Calculated properties

compound & symmetry & system & functional & remark & highest-frequency Γ mode without LO–TO splitting [cm-1] & experiment \\
\hline
RbNa$_{5}$As$_{2}$ & P3m1 & - & DFT (PBEsol) & without LO-TO splitting & 216 & - \\
Cr$_{5}$Au$_{3}$ & P4/mmm & - & DFT (PBEsol) & doubtful; without LO-TO splitting & 271 & - \\
Ni$_{6}$N & P$\bar{3}$1m & - & MACE-MPA-0 (machine-learned potential) & without LO-TO splitting & 562 & - \\
cubic Laves phase UAl$_{2}$ & - & +1.6% uniaxial strain along [001] & PET-OMat-S (machine-learned potential) & without LO-TO splitting & 416 & - \\
YRu$_{2}$GeP & I4mm & - & MACE-MPA-0 (machine-learned potential) & without LO-TO splitting & 312 & - \\
Ti$_{5}$NbRu$_{6}$ & Immm & - & PET-OMAD-S (machine-learned potential) & without LO-TO splitting & 312 & - \\
Ta$_{4}$VTi$_{5}$ & P4/mmm & - & MACE-MPA-0 (machine-learned potential) & without LO-TO splitting & 228 & - \\
Cr2AuSe4 & Fd-3m & - & DFT (PBEsol) & without LO-TO splitting & 280 & - \\
Pb$_{8}$Si$_{7}$C & R3m & - & PET-OMat-S (machine-learned potential) & without LO-TO splitting & 429 & - \\
In4B3P6Sb & R3m & - & PET-OMat-S (machine-learned potential) & without LO-TO splitting & 695 & - \\
NbCoPb & P$\bar{6}$2m & - & SevenNet-0 (machine-learned potential) & without LO-TO splitting & 214 & - \\
Ba$_{2}$Ag$_{2}$ZrSe$_{4}$S & Cm & - & SevenNet-0 (machine-learned potential) & without LO-TO splitting & 228 & - \\
GeH$_{3}$Cl & Cmc2$_{1}$ & at 2 GPa & r2SCAN+D3(BJ) & without LO-TO splitting & 2267 & - \\
Cs$_{3}$RhH$_{6}$ & Fm$\bar{3}$m & - & PET-MAD-S 1.6 (machine-learned potential) & without LO-TO splitting & 1871 & - \\
Nb5MnAu4 & P4/mmm & - & PET-OMat-S (machine-learned potential) & without LO-TO splitting & 212 & - \\
SrAlGeH & P3m1 & - & DFT-LDA & without LO-TO splitting & 1231 & highest zone-centre phonon 1250 cm⁻¹ (powder, infrared and inelastic neutron scattering) \\
TiPdSi & P$\bar{6}$2m & - & HSE06 hybrid DFT & without LO-TO splitting & 376 & - \\
C$_{12}$H$_{4}$F$_{4}$Cl$_{2}$O$_{2}$ & P$\bar{1}$ & at 3 GPa & r2SCAN+D3(BJ) & without LO-TO splitting & 3239 & - \\
CuHg$_{2}$InS$_{4}$ & Cm & - & PET-MAD-S 1.6 (machine-learned potential) & without LO-TO splitting & 316 & - \\
Li2MnGeSe4 & I-42m & - & PET-OMat-S (machine-learned potential) & without LO-TO splitting & 339 & - \\
ScTaN2O & Fmmm & - & MACE-MPA-0 (machine-learned potential) & without LO-TO splitting & 962 & - \\
Ag2SnCl6 & R-3 & - & rev-vdW-DF2 & without LO-TO splitting & 279 & - \\
C$_{10}$H$_{9}$NO$_{2}$ & P2$_{1}$ & - & rVV10 & without LO-TO splitting & 3124 & - \\
Hf$_{5}$S$_{4}$ & I4/m & - & PET-OMat-S (machine-learned potential) & without LO-TO splitting & 299 & - \\
ScPtPd$_{2}$ & P4/mmm & - & SevenNet-0 (machine-learned potential) & without LO-TO splitting & 163 & - \\
Na2SnBrI3 & I4mm & - & PET-OMat-S (machine-learned potential) & without LO-TO splitting & 180 & - \\
LaCoSb & I4$_{1}$md & - & DFT (PBEsol) & without LO-TO splitting & 254 & - \\
Ga5NSb4 & Imm2 & - & PET-OMat-S (machine-learned potential) & without LO-TO splitting & 527 & - \\
WTi$_{2}$O$_{6}$ & C2 & - & MACE-MPA-0 (machine-learned potential) & doubtful: it relaxed to a cell whose proportions differ from the given one's by over 8%; without LO-TO splitting & 779 & - \\
CoBi$_{2}$O$_{6}$ & P$\bar{3}$1m & - & SevenNet-l3i5 (machine-learned potential) & without LO-TO splitting & 490 & - \\
Ca$_{3}$ZrTi$_{2}$O$_{9}$ & P$\bar{3}$m1 & - & DFT (PBEsol) & without LO-TO splitting & 901 & - \\
HfZrS2Te2 & - & sheet & CHGNet 0.3.0 (machine-learned potential) & without LO-TO splitting & 243 & - \\